B3PW91 run on Ti2O3 (R-3m), pressure: 3 GPa (remark: doubtful: the step to a band edge, which was taken from another method's bands, may not hold here) finished: theoretical band gap = 2.42 eV [measured: Ti2O3 (phase not stated) at ambient pressure: band gap 0.2 eV (semiconducting phase below 390 K)]
DFT-LDA run on arsenolamprite (As), pressure: 2 GPa (remark: without LO-TO splitting) finished: highest zone-center phonon = 250 cm-1 [measured: As (orthorhombic black-phosphorus type, Cmce) at ambient pressure: highest zone-centre phonon 257.9 cm⁻¹ (polarised Raman spectroscopy)]
GGA-PBEsol run on LaBN2 (P-1), -3% biaxial strain in the (010) plane (remark: doubtful) finished: electron effective mass = 1.14 m_e
Tersoff (force field) run on Ge3Si (C2/m), under biaxial strain of -1% in the (001) plane finished: volume = 21.6 Å³/atom
HSE06@PBE run on B3Sb2As (Imm2) finished: theoretical band gap = 1.25 eV
GGA-PBE run on HfGeO4 (Pmn2_1) finished: volume = 11.2 Å³/atom [measured: HfGeO4 (I41/a): volume 10.34 Å³/atom (diffraction)]
SevenNet-l3i5 (machine-learned potential) run on Al4HfC4 (P-3m1) finished: lowest optical phonon at the zone centre (negative if imaginary) = 63.86 cm⁻¹
GGA-PBE run on wurtzite InSb (P6_3mc), +3.6% (11-20) biaxial strain, out-of-plane dimension fixed finished: mean distance to the nearest neighbour = 2.914 Å, shortest distance from Sb to its first shell of neighbours = 2.914 Å, longest distance from Sb to its first shell of neighbours = 2.958 Å
DFT-LDA run on SnPbS4 (I-4) finished: electron effective mass = 0.11 m_e
GGA-PBE run on AlTaO4 (C2/m), under biaxial strain of +1.5% in the (001) plane finished: volume = 12.4 Å³/atom [measured: unstrained AlTaO4 (C2/m): volume 11.73 Å³/atom (diffraction)]
PBE+U run on KNi2O3 (C2/m) finished: lattice constant a = 10.23 Å, lattice constant b = 6.100 Å, lattice constant c = 6.928 Å, β of the conventional cell = 119.5 °
GGA-PBEsol run on NaLi2 (Fd-3m), pressure: 2.5 GPa finished: density of states within about 0.2 eV of the Fermi level = 0.467 states/eV per atom
HSE run on Mg3ZnO4 (R-3m) finished: theoretical band gap = 4.87 eV
PBE+D3(BJ) run on W2MoVS8 (Pmm2), uniaxial strain ∥ [001]: -1% finished: density of states within about 0.4 eV of the Fermi level = 0.245 states/eV per atom, energy relative to the unstrained cell = 1.305 meV/atom, uniaxial stress, positive in tension = -2.225 GPa
vdW-DF-cx run on Ag3CuAu2Sn2 (Pm) (remark: doubtful: it includes the strain energy of another functional's geometry) finished: formation energy = -0.04 eV/atom
GGA-PBEsol run on HfP2S6 (Fdd2) finished: volume = 27.2 Å³/atom